First-principles data

MgIn2S4 (I422) (at 4 GPa) was studied in PBEsol, where its cell volume per atom equals 20.5 A^3/atom. As measured, MgIn2S4 (Fd-3m) at ambient pressure has a volume of 21.80 Å³/atom (diffraction). Within r2SCAN, ZnCu4In (F-43m, no. 216) (constrained to the MgCu4In lattice) is found to have a mean distance to the closest neighbouring atom of 2.608 Å and a mean distance d_avg of the 16 nearest atoms from the Zn site of 2.929 Å. Within PBEsol, Fe2Ni5Pd5 (Pmm2, no. 25) (ordered, space group Pmm2, 38% unlike pairs) is found to have a mean density of states in a window of roughly ±0.4 eV centred on EF of 1.017 states/eV per atom, a spin polarization ratio near the Fermi energy of -57.07 %, a highest spin magnetic moment among all atomic sites of 3.094 μB and an energy per atom referenced to the Pmmm-ordered phase with 67% unlike pairs of 9.461 meV/atom. C9Fe3O9Te2 (P-1, no. 2) was studied in HSE06, where its calculated lowest direct bandgap equals 2.689 eV.